Simulation summary

1. C8H12O4 [P-1, triclinic], at 4 GPa: r2SCAN+D3(BJ)-ATM V/N 6.9 Å³ per atom; vs measured: C8H12O4 (P-1) at ambient pressure: volume 8.54 Å³/atom (298 K, diffraction)